Computed values

Crystal & Space group & Case & measured & Theory & Remark & Result \\
\hline
ordered Ga$_{0.5}$Al$_{0.5}$P & R3m, #160 & P-site Ge (Ge$_{\mathrm{P}}$) (next to 3 Al and 1 Ga), under -2.4% of biaxial strain in the (0001) plane ({111} on the underlying cubic axes), 1 in 16 & - & DFT (PBEsol) & - & unit-cell parameter a 3.765 angstrom; c-axis lattice parameter 38.60 angstrom; mean dopant-site bond length (CN = 4) 2.407 angstrom; change in cell volume per atom 0.893 % \\
indium monobismuthide (InBi) & P4/nmm, #129 & (100) facet, 14.7 Å film & - & DFT (PBEsol) & doubtful & density of states N(E) averaged over approximately E$_F$ ± 0.2 eV 0.506 states/eV per atom \\
MgGeO3 & C2/m & (100) surface, 5.3 Å film & - & DFT (PBEsol) & - & EA 4.67 eV \\
PdNiSi$_2$ (palladium nickel silicide) & Pmn2$_1$, #31 & neutral Si-on-Pd antisite defect (Si$_{\mathrm{Pd}}$), 32-atom cell, from the pure elements & - & DFT (PBEsol) & - & ΔE$_f$ 2.65 eV \\
RuNi2Al3 & P2/m & - & - & r2SCAN meta-GGA & - & unit-cell parameter a 4.033 angstrom; b 3.018 angstrom; c-axis lattice parameter 6.379 angstrom; density 6.749 g/cm3; mean NN distance 2.482 angstrom; mean nearest-neighbour (NN) distance of nickel for a coordination number of 14 2.678 angstrom \\
Mo2Se3Te & Cm & sheet, 1 layer & - & PBE+D3(BJ) & - & ΔH$_f$ -0.46 eV/atom \\
titanium orthosilicate (TiSiO$_4$) & Pmn2$_1$, #31 & - & - & DFT (PBEsol) & - & calculated band gap 1.57 eV \\
RuPtNi$_4$Si$_6$ (ruthenium platinum nickel silicide) & I$\bar{4}$2m, #121 & - & - & WC & - & density of states N(E) averaged over approximately E$_F$ ± 0.4 eV 0.474 states/eV per atom \\
ordered Hf$_{0.25}$Zr$_{0.5}$Ti$_{0.25}$O$_2$ & Pm, #6 & neutral Li interstitial defect (Li$_{\mathrm{i}}$), 24-atom cell, from the pure elements & - & MACE-MPA-0+D3(BJ) (machine-learned potential) & - & ΔE$_f$ -0.14 eV \\
Ti$_5$CN$_4$ & I4/m, #87 & Ti-site W (W$_{\mathrm{Ti}}$) (next to 2 C and 4 N), 1 in 15 & - & TPSS & - & density of states N(E) averaged over approximately E$_F$ ± 0.4 eV 0.406 states/eV per atom \\
zinc tin trioxide (ZnSnO$_3$) & C2/m, #12 & (100) facet, 19.0 Å film & - & DFT (PBE) & - & EA 5.56 eV \\
(001) rock-salt lanthanum monoantimonide surface & - & 6.5 Å film & - & DFT (PBEsol) & - & work function φ 3.79 eV \\
WTaS$_2$Se$_2$ & P3m1, #156 & neutral Ta-on-W antisite defect (Ta$_{\mathrm{W}}$), 24-atom cell, from the pure elements & - & PBE+D3(BJ) & - & ΔE$_f$ -0.75 eV \\
palladium (Pd) & Fm$\bar{3}$m, #225 & (001) facet, 5.9 Å film & Pd (Fm-3m): work function 4.99 eV (Richardson value, thermionic emission) & rVV10 & - & work function φ 5.38 eV \\
HfSiC2 & P3m1 & - & - & DFT (PBEsol) & - & unit-cell parameter a 3.306 angstrom; c-axis lattice parameter 10.95 angstrom \\
AlB$_2$P$_3$ & I$\bar{4}$m2, #119 & - & - & r2SCAN meta-GGA & - & directional harmonic mean hole mass ⟨1/m$_h$*⟩⁻¹ 0.312 m0 \\
Si$_2$CGe & R3m, #160 & Si-site Al (Al$_{\mathrm{Si}}$) (3-fold site), under +0.5% of biaxial strain in the (0001) plane (on the ordered crystal's own axes), 7.14% Al & - & DFT (PBE) & - & density of states N(E) averaged over approximately E$_F$ ± 0.4 eV 0.179 states/eV per atom \\
ilmenite-type sodium metabismuthate & - & - & volume 14.31 Å³/atom (diffraction) & PW91 & - & volume per atom 15.5 A^3/atom \\
cesium dichloroiodate (CsICl$_2$) & R$\bar{3}$m, #166 & (10$\bar{1}$0) facet, 3.6 Å film & - & r2SCAN meta-GGA & - & mean NN distance 2.753 angstrom; height difference between the highest and lowest nuclei in the film 6.431 angstrom; closest atom–atom distance 2.501 angstrom \\
B20 NiSi & P213 & Al substituting for Ni, 25% Al & - & DFT (PBE) & - & unit-cell parameter a 4.730 angstrom; mean dopant-site bond length (CN = 7) 2.538 angstrom; change in cell volume per atom 10.89 % \\
MgZn3O4 & I-42m & In substituting for Zn (site 2 of 2), 1 in 12 & - & DFT (PBE) & - & unit-cell parameter a 4.661 angstrom; c-axis lattice parameter 9.318 angstrom; mean dopant-site bond length (CN = 4) 2.123 angstrom; change in cell volume per atom 2.641 % \\
Fe-Co-Pt compound FeCo$_2$Pt & Pmmm, #47 & (110) facet, 6.3 Å film & - & DFT (PBEsol) & - & mean NN distance 2.453 angstrom; height difference between the highest and lowest nuclei in the film 4.210 angstrom; closest atom–atom distance 2.354 angstrom \\
ordered Sn$_{0.5}$Ge$_{0.5}$ & I$\bar{4}$m2, #119 & Ge-site As (As$_{\mathrm{Ge}}$), under +1.5% of biaxial strain in the (001) plane, 6.25% As & - & DFT (PBEsol) & - & density of states N(E) averaged over approximately E$_F$ ± 0.4 eV 0.136 states/eV per atom \\
ordered In$_{0.2}$Ga$_{0.4}$Al$_{0.4}$As$_{0.4}$P$_{0.6}$ & Cm, #8 & - & - & MACE-MPA-0 (machine-learned potential) & - & G$_{VRH}$ 37.90 GPa; Young's modulus (Voigt–Reuss–Hill average) 98.10 GPa; highest zone-center phonon frequency of the computed cell 409.3 cm^-1; alloy formation enthalpy from the Cm parent compounds InGa$_2$Al$_2$As$_5$ and InGa$_2$Al$_2$P$_5$ -2.465 meV per atom; VRH Poisson's ratio 0.294; Vickers hardness (empirical model) 5.723 GPa \\